DFT results

CaO2 in Immm, -0.75% biaxial strain in the (100) plane | hybrid DFT (HSE06) | calculated Eg (direct) 4.627 eV
CsVCl6 in R-3, #148 | DFT (LDA) | calculated Eg (direct) 0.838 eV
InAl3P2Sb2 in Cm, +2% biaxial strain in the (001) plane, other dimensions held | hybrid DFT (HSE06) | calculated Eg (direct) 1.630 eV | elastic strain energy 9.633 meV/atom | average in-plane normal stress (+ tensile, − compressive) 2.873 GPa
Sr4ZnCdBi4 in Cm, #8, +3.6% biaxial strain in the (001) plane, other dimensions held | DFT-PBEsol (remark: doubtful: the gap is so narrow that the bands may be crossed or inverted) | calculated Eg (direct) 0.168 eV
MgTl2S4 in R-3m, #166, on the lattice of MgTl2Se4 | rVV10 (remark: doubtful: the gap is so narrow that the bands may be crossed or inverted) | calculated Eg (direct) 0.083 eV
Rb2K3AgO2Te in Pmm2, +3% biaxial strain in the (100) plane, other dimensions held | hybrid DFT (HSE06) | calculated Eg (direct) 2.517 eV
cubic BAs in F-43m, #216, +1.6% uniaxial strain along [110] | DD-RSH-CAM | calculated Eg (direct) 3.922 eV; vs observed: unstrained BAs (zinc blende, F-43m): smallest direct gap 4.12 eV (300 K, spectroscopic ellipsometry)
Sc4YAlN6 in Amm2 | hybrid DFT (HSE06) | calculated Eg (direct) 1.351 eV